Within DFT-r2SCAN, InNb<sub>2</sub>Ni<sub>2</sub> [P4/mbm, tetragonal] is found to have a shear modulus of 56.9 GPa and an elastic modulus (E) of 155 GPa.
Co<sub>3</sub>Ge<sub>3</sub>H<sub>2</sub>Zr<sub>3</sub> [P-62m, hexagonal] was studied in DFT-r2SCAN, where its atomic volume equals 12.8 Å3/atom.
Within r²SCAN with independent particles and HSE06's gap, where absorption reaches 1 per μm, ordered CsIn<sub>0.5</sub>Al<sub>0.5</sub>H<sub>3</sub> [C2/m, monoclinic] (gap: HSE06, wavelength: 589, thickness: 500) is found to have a photon energy at α = 1 × 10⁴ cm⁻¹ of 1.48 eV.
Within DFT-r2SCAN, AgCd [Immm, orthorhombic] is found to have a net magnetization of 0.00 Bohr magnetons per atom.
Within DFT-r2SCAN, Ca<sub>3</sub>Pt<sub>2</sub> [R-3, rhombohedral] is found to have an enthalpy of formation of -0.91 eV atom⁻¹.
Fe4Co5Ge3 [I-4m2] was studied in DFT-r2SCAN, where its net magnetization equals 1.43 Bohr magnetons per atom.
EuGa<sub>2</sub> [Imma, orthorhombic] was studied in DFT-r2SCAN, where its enthalpy of formation equals -0.63 eV atom⁻¹.
Within r²SCAN+rVV10, Cs<sub>2</sub>PtS<sub>2</sub> [Immm, orthorhombic] is found to have a mass density of 6.14 g/cm^3, a formation energy ΔE<sub>cp</sub> relative to the most competing phases of -88 meV/atom and a cohesive energy E<sub>c</sub> of 3.89 eV atom⁻¹.
Within PBE0, CsSbF6 [F-43m] is found to have an atomic volume of 26.3 Å3/atom. When CsSbF6 (R-3) is measured, the volume is 18.62 Å³/atom (diffraction).
Within DFT-PBE, B<sub>6</sub>CaMnRe [Imm2, orthorhombic] is found to have a mass density of 6.63 g/cm^3, a formation energy ΔE<sub>cp</sub> relative to the most competing phases of 38 meV/atom, a cohesive energy E<sub>c</sub> of 6.07 eV atom⁻¹ and a N(E<sub>F</sub>) of 0.37 per eV per atom.
Within r²SCAN+U, Fe<sub>2</sub>O<sub>4</sub>Pb [Ama2, orthorhombic] is found to have an atomic volume of 15.7 Å3/atom.
Within r²SCAN+U, BeCr<sub>4</sub>LiO<sub>8</sub> [F-43m, cubic] is found to have an enthalpy of formation of -2.37 eV atom⁻¹.
Within DFT-r2SCAN, Fe2Pt [I4/mmm] is found to have a net magnetization of 2.14 Bohr magnetons per atom.
KCuMnF7 [Imma] was studied in r²SCAN+U, where its atomic volume equals 14.1 Å3/atom.
Within DFT-PBE, Nb<sub>2</sub>TaTi [Fm-3m, cubic] is found to have a mass density of 9.62 g/cm^3, a formation energy ΔE<sub>cp</sub> relative to the most competing phases of 40 meV/atom, a cohesive energy E<sub>c</sub> of 6.81 eV atom⁻¹ and a N(E<sub>F</sub>) of 2.00 per eV per atom.
Within DFT-PBE, CoMnNiSb [F-43m, cubic] is found to have an enthalpy of formation of -0.02 eV atom⁻¹.